Within vdW-DF3-opt2, MgCu2-type CeAl2 is found to have an isotropic shear modulus of 48.4 GPa, an effective isotropic Young modulus Y of 120 GPa, an isotropic Poisson ratio ν of 0.234, a C11 of 160 GPa, a C12 of 32.2 GPa and a C13 of 32.2 GPa. In the lab, it shows a Poisson's ratio of 0.168.
galaxite (MnAl2O4) was studied in revPBE, where its isotropic shear modulus equals 74.1 GPa, its effective isotropic Young modulus Y equals 194 GPa, its isotropic Poisson ratio ν equals 0.311, its C11 equals 241 GPa, its C12 equals 136 GPa and its C13 equals 136 GPa. Measurements on it find a shear modulus of 88.7 GPa (single crystal, Brillouin scattering), a C11 of 271.3 GPa (single crystal, Brillouin scattering) and a C12 of 164.8 GPa (single crystal, Brillouin scattering).
alpha-PbAlO(BO3) was studied in revTPSS, where its isotropic shear modulus equals 48.7 GPa, its effective isotropic Young modulus Y equals 121 GPa, its isotropic Poisson ratio ν equals 0.245, its C11 equals 78.1 GPa, its C12 equals 32.2 GPa and its C13 equals 82.6 GPa.
Within r2SCAN+D4, fluorite CaF2 is found to have an isotropic shear modulus of 44.8 GPa, an effective isotropic Young modulus Y of 116 GPa, an isotropic Poisson ratio ν of 0.288, a C11 of 174 GPa, a C12 of 49.6 GPa and a C13 of 49.6 GPa. When CaF2 (Fm-3m) is measured, the shear modulus is 42.7 GPa, the Young's modulus is 96 GPa, the Poisson's ratio is 0.29 (fluorite), the C11 is 163.57 GPa (single crystal) and the C12 is 46 GPa (293 K).
half-Heusler HfCoSb (space group F-43m, no. 216) was studied in B3LYP, where its isotropic shear modulus equals 82.8 GPa, its effective isotropic Young modulus Y equals 208 GPa, its isotropic Poisson ratio ν equals 0.255, its C11 equals 272 GPa, its C12 equals 75.8 GPa and its C13 equals 75.8 GPa. Experimentally, HfCoSb (F-43m) has a Young's modulus of 192 GPa (sound velocities).
Within rev-vdW-DF2, rock salt AgBr is found to have an isotropic shear modulus of 10.1 GPa, an effective isotropic Young modulus Y of 28.1 GPa, an isotropic Poisson ratio ν of 0.398, a C11 of 69.8 GPa, a C12 of 33.8 GPa and a C13 of 33.8 GPa. Experimentally, it has a shear modulus of 8.89 GPa (rock salt, 298 K, Hill average of single-crystal constants, ultrasonic pulse), a Young's modulus of 25.3 GPa, a Poisson's ratio of 0.401 (treated as isotropic solid), a C11 of 56.3 GPa (bromyrite, single crystal, 299 K) and a C12 of 33 GPa (rock-salt, single crystal, 300 K).
Within vdW-DF3-opt2, Ti2GaN (space group P63/mmc) is found to have an isotropic shear modulus of 113 GPa, an effective isotropic Young modulus Y of 276 GPa, an isotropic Poisson ratio ν of 0.222, a C11 of 309 GPa, a C12 of 82.7 GPa and a C13 of 104 GPa.
Within revPBE+D3, C15 ZrFe2 (space group Fd-3m) is found to have an isotropic shear modulus of 77.6 GPa, an effective isotropic Young modulus Y of 202 GPa, an isotropic Poisson ratio ν of 0.299, a C11 of 247 GPa, a C12 of 127 GPa and a C13 of 127 GPa. Experimentally, ZrFe2 (Fd-3m) has a shear modulus of 75.6 GPa (C15 Laves, polycrystal, corrected for porosity, ultrasonic pulse-echo), a Young's modulus of 186 GPa (polycrystal, sound velocities) and a Poisson's ratio of 0.26 (polycrystal, derived from the sound-velocity E and G of Okada et al.).
face-centered tetragonal In was studied in LDA, where its isotropic shear modulus equals 7.62 GPa, its effective isotropic Young modulus Y equals 21.8 GPa, its isotropic Poisson ratio ν equals 0.428, its C11 equals 69.6 GPa, its C12 equals 34.5 GPa and its C13 equals 47.1 GPa. When it is measured, the shear modulus is 3.63 GPa (A6 (tetragonal)), the Young's modulus is 10.5 GPa (tetragonal), the Poisson's ratio is 0.45 (tetragonal), the C11 is 45.35 GPa (bct, single crystal, 300 K), the C12 is 40.06 GPa (tetragonal, single crystal, 300 K, adiabatic) and the C13 is 40.51 GPa (tetragonal).
Within AM05, xenotime-type LuPO4 is found to have an isotropic shear modulus of 70.2 GPa, an effective isotropic Young modulus Y of 182 GPa, an isotropic Poisson ratio ν of 0.295, a C11 of 273 GPa, a C12 of 28.9 GPa and a C13 of 100 GPa. Measurements on it find a shear modulus of 73.3 GPa (Hill average of elastic constants measured by Brillouin scattering), a Young's modulus of 192.1 GPa (Hill average of elastic constants measured by Brillouin scattering), a Poisson's ratio of 0.31 (Hill average of elastic constants measured by Brillouin scattering), a C11 of 320 GPa (Brillouin scattering), a C12 of 36 GPa (Brillouin scattering) and a C13 of 115 GPa (Brillouin scattering).
Within r2SCAN+D4, euclase (BeAlSiO4(OH)) is found to have an isotropic shear modulus of 102 GPa, an effective isotropic Young modulus Y of 252 GPa, an isotropic Poisson ratio ν of 0.237, a C11 of 301 GPa, a C12 of 87.8 GPa and a C13 of 106 GPa.
Within rVV10, Cr3Si-type Mo3Si is found to have an isotropic shear modulus of 128 GPa, an effective isotropic Young modulus Y of 325 GPa, an isotropic Poisson ratio ν of 0.276, a C11 of 457 GPa, a C12 of 134 GPa and a C13 of 134 GPa. In the lab, it shows a Young's modulus of 294.2 GPa (293 K) and a C11 of 505 GPa (single crystal, nanoindentation).
Within HSE, alpha-AgGaO2 (space group R-3m) is found to have an isotropic shear modulus of 48.8 GPa, an effective isotropic Young modulus Y of 133 GPa, an isotropic Poisson ratio ν of 0.358, a C11 of 252 GPa, a C12 of 91.8 GPa and a C13 of 75.8 GPa.
Within HSE, Fe2 O4 Si1 (space group Pnma, no. 62) is found to have an isotropic shear modulus of 44.7 GPa, an effective isotropic Young modulus Y of 121 GPa, an isotropic Poisson ratio ν of 0.352, a C11 of 171 GPa, a C12 of 95.5 GPa and a C13 of 91.6 GPa. In experiments on it, the shear modulus is 51 GPa (fayalite, 298 K, polycrystalline average), the Young's modulus is 141 GPa (296 K, from the bulk modulus and Poisson's ratio measured by Chung) and the Poisson's ratio is 0.336 (300 K, isotropic aggregate average, from elastic constants).
natalyite (NaVSi2O6) was studied in r2SCAN0, where its isotropic shear modulus equals 80.4 GPa, its effective isotropic Young modulus Y equals 201 GPa, its isotropic Poisson ratio ν equals 0.250, its C11 equals 240 GPa, its C12 equals 99.5 GPa and its C13 equals 57.8 GPa.
triclinic CuWO4 (space group P-1, no. 2) was studied in PBE+D3, where its isotropic shear modulus equals 50.9 GPa, its effective isotropic Young modulus Y equals 131 GPa, its isotropic Poisson ratio ν equals 0.287, its C11 equals 168 GPa, its C12 equals 99.5 GPa and its C13 equals 94.7 GPa.
the cesium potassium manganese fluoride Cs2KMnF6 (space group Fm-3m, no. 225) was studied in B3LYP, where its isotropic shear modulus equals 16.4 GPa, its effective isotropic Young modulus Y equals 42.2 GPa and its isotropic Poisson ratio ν equals 0.284.
Ti3GeC2 (space group P63/mmc) was studied in vdW-DF-cx, where its isotropic shear modulus equals 138 GPa, its effective isotropic Young modulus Y equals 332 GPa, its isotropic Poisson ratio ν equals 0.206, its C11 equals 374 GPa, its C12 equals 97.8 GPa and its C13 equals 102 GPa. In the lab, it shows a shear modulus of 142 GPa, a Young's modulus of 340 GPa and a Poisson's ratio of 0.19 (300 K, ultrasonic pulse echo).
Within B3LYP, Mg48Si34O85(OH)62 (space group Pm) is found to have an isotropic shear modulus of 38.5 GPa, an effective isotropic Young modulus Y of 95.3 GPa, an isotropic Poisson ratio ν of 0.237, a C11 of 61.6 GPa, a C12 of 10.3 GPa and a C13 of 12.9 GPa.
Nb4AlC3 MAX phase was studied in rVV10, where its isotropic shear modulus equals 141 GPa, its effective isotropic Young modulus Y equals 347 GPa, its isotropic Poisson ratio ν equals 0.225, its C11 equals 404 GPa, its C12 equals 120 GPa and its C13 equals 128 GPa. When it is measured, the shear modulus is 127 GPa, the Young's modulus is 306 GPa (413 MAX phase) and the Poisson's ratio is 0.2 (413 MAX phase).
filled skutterudite PrFe4P12 was studied in RPBE, where its isotropic shear modulus equals 113 GPa, its effective isotropic Young modulus Y equals 271 GPa, its isotropic Poisson ratio ν equals 0.195, its C11 equals 306 GPa, its C12 equals 68.9 GPa and its C13 equals 68.9 GPa.
Within OFR2, AlTi4N3 MAX phase is found to have an isotropic shear modulus of 162 GPa, an effective isotropic Young modulus Y of 387 GPa, an isotropic Poisson ratio ν of 0.198, a C11 of 434 GPa, a C12 of 111 GPa and a C13 of 111 GPa. In the lab, it shows a shear modulus of 127 GPa (polycrystal, under 1 vol% TiN), a Young's modulus of 310 GPa (polycrystal, 295 K, ultrasonic pulse-echo) and a Poisson's ratio of 0.22 (polycrystal, 295 K, ultrasonic pulse-echo).
2H-MoSe2 (space group P63/mmc) was studied in vdW-DF2, where its isotropic shear modulus equals 20.9 GPa, its effective isotropic Young modulus Y equals 53.0 GPa, its isotropic Poisson ratio ν equals 0.266, its C11 equals 134 GPa, its C12 equals 38.0 GPa and its C13 equals 9.3 GPa. In the lab, it shows a C11 of 191 GPa (single crystal, micro-Brillouin light scattering) and a C12 of 49 GPa (single crystal, micro-Brillouin light scattering).
Within optB88-vdW, the magnesium indium sulfide MgIn2S4 (space group Imma, no. 74) is found to have an isotropic shear modulus of 25.6 GPa, an effective isotropic Young modulus Y of 68.3 GPa and an isotropic Poisson ratio ν of 0.331.